Simulation summary

r2SCAN gives ordered Rb0.5K0.5TlCu2Te2 [C2/m] a transverse elastic wave velocity in the polycrystal of 1.736 km/s and an elastic-constant Debye temperature T_D of 187.5 K.

In experiments on unstrained CoGaMn2 (F-43m), the saturation moment per atom is 0.5125 μB (polycrystal, 5 K, SQUID VSM magnetisation). LDA gives CoGaMn2 [F-43m] (+2.4% biaxial strain in the (001) plane) (remark: doubtful) a net spin moment of 0.51 μB per atom.

LDA gives Cu2SbSn [R-3m] a computed band gap of 0.00 eV.

r2SCAN gives GeSi2 [Imma] (at 2 GPa) a minimum optical phonon frequency ω_min at the Γ point (imaginary modes negative) of 104.1 cm-1, an orientation-averaged phonon thermal conductivity at room temperature of 56.29 W/(m K) and an average lattice thermal conductivity of the isotopically pure crystal at room temperature of 63.55 W/(m K).

LDA gives γ-TiCu [P4/nmm] (+2.4% biaxial strain in the (100) plane) (remark: without LO-TO splitting) a highest Γ-point phonon frequency of 309 cm-1.

PBEsol predicts that Hf2IrO8V [Cmm2] has a formation energy per atom of -2.57 eV/atom.

PBEsol predicts that Al8AuPt3 [Pm-3m] has a transverse elastic wave velocity in the polycrystal of 2.134 km/s and an elastic-constant Debye temperature T_D of 277.0 K.

rev-vdW-DF2 predicts that ordered Cd0.8Mg0.2S0.6Te0.4 [R3m] (remark: doubtful: it includes the strain energy of another functional's geometry) has a formation energy per atom of -0.69 eV/atom.

r2SCAN predicts that AuGa2SnSr [Imm2] has an atomic volume of 23.1 A^3/atom.

r2SCAN+rVV10 gives ordered Zn0.5Cd0.5O2 [P2_1/c] an atomic volume of 10.8 A^3/atom.

PBEsol gives Ge2Pd6Si [P-62m] a near-Fermi-level density of states (DOS, window half-width ≈ 0.2 eV) of 0.227 states/eV per atom, a shear modulus (VRH average) of 54.73 GPa, a Young's modulus E in the Hill approximation of 149.7 GPa, a C11 of 259.8 GPa, a C12 of 163.0 GPa and a C13 of 167.2 GPa.

HSE06 gives Hf2Si [I4/mcm] (+2% uniaxial strain along [110]) (remark: without LO-TO splitting) a highest Γ-point phonon frequency of 343 cm-1.